SrZn$_{2}$F$_{6}$(11-20) slab [P-31m], outermost layer 2 F, subsurface F, from the bulk band edges; DFT (r2SCAN); E$_{vac}$ − E$_{VBM}$: 8.36 eV
KAuF$_{6}$(10-10) slab [R-3m], outermost layer F, subsurface 2 F and KAu, from the bulk band edges; DFT (r2SCAN); E$_{vac}$ − E$_{VBM}$: 9.59 eV
MgSnAsP(110) slab [Cc], outermost layer half a plane of As, subsurface Mg, As and Sn, from the bulk band edges; r2SCAN+rVV10; E$_{vac}$ − E$_{VBM}$: 4.70 eV
KB$_{5}$O$_{7}$(OH)$_{2}$·H$_{2}$O(110) slab [P2$_{1}$/c], outermost layer H, subsurface BO, from the bulk band edges; r2SCAN+rVV10; E$_{vac}$ − E$_{VBM}$: 7.36 eV
Ba2Bi2O2S3 [C2/m], (001) surface, ending in half a plane of S over Bi, from the bulk band edges; hybrid DFT (HSE06); E$_{vac}$ − E$_{VBM}$: 5.43 eV
BaFe$_{2}$(P$_{2}$O$_{7}$)F$_{2}$(100) slab [Pmmn], outermost layer half a plane of Fe, subsurface 2 O, from the bulk band edges; hybrid DFT (HSE06); E$_{vac}$ − E$_{VBM}$: 5.53 eV
Ag$_{3}$Hg$_{2}$In$_{3}$Te$_{8}$(110) slab [P-4], outermost layer Ag$_{2}$In$_{2}$Te$_{4}$, subsurface AgHg$_{2}$InTe$_{4}$, from the bulk band edges; r2SCAN+rVV10; E$_{vac}$ − E$_{VBM}$: 5.10 eV
B-beta CsSnI$_{3}$(001) slab, outermost layer half a plane of SnI$_{2}$, subsurface CsI, from the bulk band edges; r2SCAN+rVV10; E$_{vac}$ − E$_{VBM}$: 4.31 eV; vs lab value: CsSnI3 (Pnma): ionisation energy = 5.63 eV (powder, He I UPS after Ar sputtering)
BaSb2F12 [P-1], (001) surface, ending in F over F and F, from the bulk band edges; r2SCAN+rVV10; E$_{vac}$ − E$_{VBM}$: 11.28 eV
MgAl2O4 [P3m1], (11-20) surface, ending in half a plane of AlO2 over MgAlO2, from the bulk band edges; hybrid DFT (HSE06); E$_{vac}$ − E$_{VBM}$: 8.14 eV
half-Heusler ErAuSn(311) slab, outermost layer half a plane of Au, subsurface Sn, from the bulk band edges; DFT (r2SCAN) (remark: 4f levels left out); E$_{vac}$ − E$_{VBM}$: 4.06 eV
CdAs2 [I4122], (211) surface, ending in half a plane of Cd over As, from the bulk band edges; r2SCAN+rVV10; E$_{vac}$ − E$_{VBM}$: 4.86 eV
InAsO$_{4}$·H$_{2}$O(010) slab [P-1], outermost layer H (out of OH), subsurface O, H, O (out of OH) and In, from the bulk band edges; hybrid DFT (HSE06); E$_{vac}$ − E$_{VBM}$: 7.99 eV
C$_{6}$H$_{15}$NO$_{8}$(100) slab [P2$_{1}$], outermost layer H (out of HO), subsurface H, O (out of HO) and H, from the bulk band edges; hybrid DFT (HSE06); E$_{vac}$ − E$_{VBM}$: 7.42 eV
Rb$_{4}$CdBr$_{6}$(10-11) slab [R-3c], outermost layer Rb, subsurface Br, from the bulk band edges; r2SCAN+rVV10; E$_{vac}$ − E$_{VBM}$: 6.33 eV
Bi$_{3}$PS$_{3}$(001) slab [P2$_{1}$/m], outermost layer Bi, subsurface 2 S, from the bulk band edges; hybrid DFT (HSE06); E$_{vac}$ − E$_{VBM}$: 5.16 eV